Computed values

ordered In0.75Ga0.25Sb (space group Cm) / PET-MAD-S 1.6 (machine-learned potential) / cell volume per atom: 33 Å³/atom
Ca2Cd6SiGe (space group P4mm) / LDA / density of states within about 0.4 eV of the Fermi energy: 0.371 states/eV per atom
Hf3ZrO8 (space group I-42m) / PBE / cell volume per atom: 11 Å³/atom
dolomite-type SrB2SnO6 / HSE06@PBE / calculated largest spacing between adjacent energy levels near the Fermi level: 5.766 eV / calculated HOMO-LUMO energy gap ΔE_HL: 5.766 eV
orthorhombic GeSe, sheet, 2-layer-thick film / rev-vdW-DF2 / E_vac − E_VBM: 4.7 eV; vs expt.: GeSe (orthorhombic layered, Pnma): ionisation energy 5.48 eV (XPS)
LaY3Al4O12 (space group Im-3m) / PBEsol / cell volume per atom: 10 Å³/atom
WRuO4 (010) (space group Cmmm), 6.8 Å thick / PBEsol / electron work function: 5.5 eV
Ta5NbN6 (10-10) (space group P-62m), 4.5 Å thick / r²SCAN / electron work function: 4.7 eV